First-principles data

orthorhombic Zr3Ta3Ga4 [Amm2]; GGA-PBE; density of states within about 0.2 eV of the Fermi level: 0.732 states/eV per atom
orthorhombic GeSc2Se2Te2 [Imm2]; GGA-PBEsol; density: 5.370 g/cm³; mean distance to the nearest neighbour: 2.697 Å; lattice constant a: 5.605 Å; lattice constant b: 5.700 Å; lattice constant c: 11.14 Å; mean distance from the Sc site to its first shell of neighbours: 2.785 Å
rhombohedral NbTe2 [R3m], under 8 GPa; r²SCAN; density of states within about 0.2 eV of the Fermi level: 0.812 states/eV per atom; mean Fermi velocity: 2.829 10⁵ m/s
trigonal RuIrCo [P3m1], under 6 GPa; GGA-PBEsol; volume: 12.5 Å³/atom
SeMoO6 [P4/mmm], on the lattice of WMoO6; PBEsol+U; density of states within about 0.2 eV of the Fermi level: 0.546 states/eV per atom
monoclinic ordered In0.5Ga0.5AlO3 [Cm], biaxially strained by +4.5% in the (100) plane; revPBE (remark: doubtful); hole mass (harmonic mean over directions): 3.051 m_e
tetragonal PtH4 [I4_1md], biaxially strained by +2% in the (001) plane; GLLB-SC; calculated band gap: 3.40 eV
orthorhombic W5Ni [Cmmm], under 7.5 GPa; GGA-PBE; calculated band gap: 0.00 eV
monoclinic GeCSi6 [Cm], -3.6% biaxial strain in (100), no Poisson relaxation; GGA-PBEsol; density of states within about 0.2 eV of the Fermi level: 0.144 states/eV per atom; energy relative to the unstrained cell: 36.89 meV/atom; mean in-plane stress, positive in tension: -9.505 GPa
tetragonal Sc2PbZrO6 [P4/mmm]; mBJ; calculated band gap: 1.62 eV
tetragonal CrCoAs [P4/nmm]; PET-OMat-S (machine-learned potential) (remark: without LO-TO splitting); top optical phonon: 308 cm-1
YSc3AlInN6 [Pmm2]; GGA-PBEsol; longest distance from N to its first shell of neighbours: 2.332 Å
orthorhombic TaSiCSn [Pmm2]; PET-OMat-S (machine-learned potential); volume: 17.1 Å³/atom
monoclinic Zn7GeO8 [Cm]; HSE06@PBE; calculated smallest direct gap: 2.275 eV
δ-Al3Ni2 [P-3m1]; GGA-PBEsol; volume: 13.5 Å³/atom
cubic ordered KBr0.75Cl0.25 [Pm-3m]; PET-OMAD-S (machine-learned potential); volume: 34.0 Å³/atom
rhombohedral Bi2Te3 [R-3m], biaxially strained by -0.8% in the (0001) plane; DFT-LDA (remark: without LO-TO splitting); top optical phonon: 143 cm-1; vs lab value: unstrained Bi2Te3 (R-3m): highest zone-centre phonon 137.6 cm⁻¹ (4 K, Raman scattering)
tetragonal ErCoCuB2 [I-4m2]; GGA-PBEsol; energy of formation: -0.27 eV/atom
tetragonal TaNi3 [I4/mmm], keeping the TaPd3 lattice; GGA-PBE; mean distance to the nearest neighbour: 2.778 Å; mean distance from the Ni site to its 12 nearest neighbours: 2.802 Å
tetragonal Li2ZnSnS4 [I-42m], uniaxial [100] strain of -0.75%; DFT-LDA; calculated band gap: 1.54 eV; vs lab value: unstrained Li2ZnSnS4 (Pc): band gap 2.87 eV (powder, diffuse reflectance)
low cristobalite (SiO2), biaxially strained by -1% in the (100) plane; non-SCC DFTB (tight binding); volume: 13.2 Å³/atom; vs lab value: unstrained SiO2 (P41212): volume 14.27 Å³/atom (diffraction)
trigonal ordered In0.125Ga0.625Al0.25Te [P3m1]; r2SCAN+D3(BJ); calculated band gap: 0.43 eV
tetragonal AgLaNb2O7 [I-4m2], under 2.5 GPa; GGA-PBE; volume: 14.8 Å³/atom; vs lab value: AgLaNb2O7 (I41/acd) at ambient pressure: volume 14.63 Å³/atom (diffraction)
B2 TiAl; GGA-PBE; density of states within about 0.2 eV of the Fermi level: 1.162 states/eV per atom; mean Fermi velocity: 2.713 10⁵ m/s
rhombohedral ordered LiTa0.5Nb0.5O3 [R3], +2.4% biaxial strain in (0001), no Poisson relaxation; GGA-PBE; mean distance to the nearest neighbour: 1.961 Å; shortest distance from O to its first shell of neighbours: 1.902 Å; longest distance from O to its first shell of neighbours: 2.312 Å
monoclinic InGa5Sb2As4 [Pm]; GGA-PBEsol; energy of formation: -0.19 eV/atom
cubic ThPb3 [Pm-3m]; r²SCAN; volume: 29.3 Å³/atom; vs lab value: volume 28.68 Å³/atom (diffraction)
KMnS2 [C2/c], +1.6% uniaxial strain along [100]; HSEsol; net moment: 0.50 μB/atom
tetragonal Hf2Cr3N5 [I4/mmm]; GGA-PBE (remark: not the ground state; doubtful: it includes the strain energy of another functional's geometry); energy of formation: -0.92 eV/atom
HgMg3S2Se2 [P3m1]; GW (G0W0 from PBE); calculated band gap: 1.93 eV
rock-salt LaS [Fm-3m]; WC; density of states within about 0.2 eV of the Fermi level: 0.554 states/eV per atom; mean Fermi velocity: 7.136 10⁵ m/s
tetragonal ordered Sn0.6Ge0.4 [P4/mbm]; GGA-PBE; lowest optical phonon at the zone centre (negative if imaginary): 28.19 cm⁻¹